Calculated properties

* hexagonal manganese telluride MnTe (space group P6$_{3}$/mmc): DFT-PBEsol (remark: not the ground state; without LO-TO splitting) ω$_{max}$(Γ) 177 cm-1 [measured: MnTe (F-43m): highest zone-centre phonon 190 cm⁻¹ (film, 17 K, Raman scattering)]
* Be2Cd2SeTe3 (space group C2): DFT-r2SCAN (remark: without LO-TO splitting) ω$_{max}$(Γ) 463 cm-1
* trigonal cesium lithium sulfide CsLi$_{3}$S$_{2}$ (space group P$\bar{3}$m1): MS2 (remark: without LO-TO splitting) ω$_{max}$(Γ) 683 cm-1
* tetragonal calcium strontium tin oxide CaSrSn$_{2}$O$_{6}$ (space group P4/mmm), under 12 GPa: PET-OMAD-S (machine-learned potential) (remark: without LO-TO splitting) ω$_{max}$(Γ) 895 cm-1
* cubic intermetallic Na$_{2}$TlIn (space group F$\bar{4}$3m): PET-OMat-S (machine-learned potential) (remark: without LO-TO splitting) ω$_{max}$(Γ) 150 cm-1
* Mg2SnPI3 (space group P4/mmm): SevenNet-l3i5 (machine-learned potential) (remark: without LO-TO splitting) ω$_{max}$(Γ) 217 cm-1
* cubic intermetallic YAuCu$_{4}$ (space group F$\bar{4}$3m): SevenNet-l3i5 (machine-learned potential) (remark: without LO-TO splitting) ω$_{max}$(Γ) 275 cm-1
* tetragonal tungsten molybdenum oxide WMoO$_{6}$ (space group P4mm): SevenNet-l3i5 (machine-learned potential) (remark: without LO-TO splitting) ω$_{max}$(Γ) 979 cm-1
* rhombohedral GeSi$_{5}$C$_{5}$Sn (space group R3): PET-OMAD-S (machine-learned potential) (remark: without LO-TO splitting) ω$_{max}$(Γ) 779 cm-1
* orthorhombic calcium zirconium tin oxide Ca$_{3}$ZrSn$_{2}$O$_{9}$ (space group Cmmm): rigid-ion Morse (force field) (remark: without LO-TO splitting) ω$_{max}$(Γ) 1006 cm-1
* orthorhombic barium strontium titanium oxide BaSrTi$_{2}$O$_{6}$ (space group Amm2), (001) biaxial strain, ε = +1.2%: rigid-ion Morse (force field) (remark: doubtful; without LO-TO splitting) ω$_{max}$(Γ) 689 cm-1
* C15 LuCo$_{2}$: CHGNet 0.3.0 (machine-learned potential) (remark: without LO-TO splitting) ω$_{max}$(Γ) 127 cm-1
* tetragonal strontium hafnium oxide SrHfO$_{3}$ (space group P4/mbm), (110) biaxial strain, ε = -1.5%: DFT-PBEsol (remark: without LO-TO splitting) ω$_{max}$(Γ) 802 cm-1
* cubic beryllium chloride BeCl$_{2}$ (space group Fm$\bar{3}$m): PBE+D3 (remark: without LO-TO splitting) ω$_{max}$(Γ) 220 cm-1
* orthorhombic Al$_{4}$PAs$_{3}$ (space group Pmm2): LAK (remark: without LO-TO splitting) ω$_{max}$(Γ) 418 cm-1
* Cd6S5Se (space group P3m1): PET-MAD-S 1.6+D3(BJ) (machine-learned potential) (remark: without LO-TO splitting) ω$_{max}$(Γ) 303 cm-1
* tungsten molybdenum selenide WMoSe$_{4}$, freestanding sheet: MACE-MPA-0 (machine-learned potential) (remark: without LO-TO splitting) ω$_{max}$(Γ) 316 cm-1
* orthorhombic intermetallic TiMo (space group Cmmm), +0.5% [010] uniaxial strain: SevenNet-l3i5 (machine-learned potential) (remark: without LO-TO splitting) ω$_{max}$(Γ) 225 cm-1
* aluminum arsenide AlAs, (001) biaxial strain, ε = -1%: DFT-PBE (remark: without LO-TO splitting) ω$_{max}$(Γ) 351 cm-1 [measured: unstrained AlAs (zinc blende, F-43m): highest zone-centre phonon 363 cm⁻¹ (Raman)]
* monoclinic KSbSe$_{2}$ (space group P2/c): DFT-PBE (remark: without LO-TO splitting) ω$_{max}$(Γ) 211 cm-1
* tetragonal potassium copper fluoride KCuF$_{2}$ (space group P4/mmm): optB88-vdW (remark: doubtful; without LO-TO splitting) ω$_{max}$(Γ) 310 cm-1
* tetragonal Ge$_{2}$HfSnO$_{6}$ (space group P4/mmm): MACE-MPA-0 (machine-learned potential) (remark: without LO-TO splitting) ω$_{max}$(Γ) 805 cm-1
* HfZrTi2Se8 (space group Cmm2): DFT-PBE (remark: without LO-TO splitting) ω$_{max}$(Γ) 275 cm-1
* trigonal gallium aluminum phosphide GaAlP$_{2}$ (space group P3m1): DFT-PBEsol (remark: without LO-TO splitting) ω$_{max}$(Γ) 444 cm-1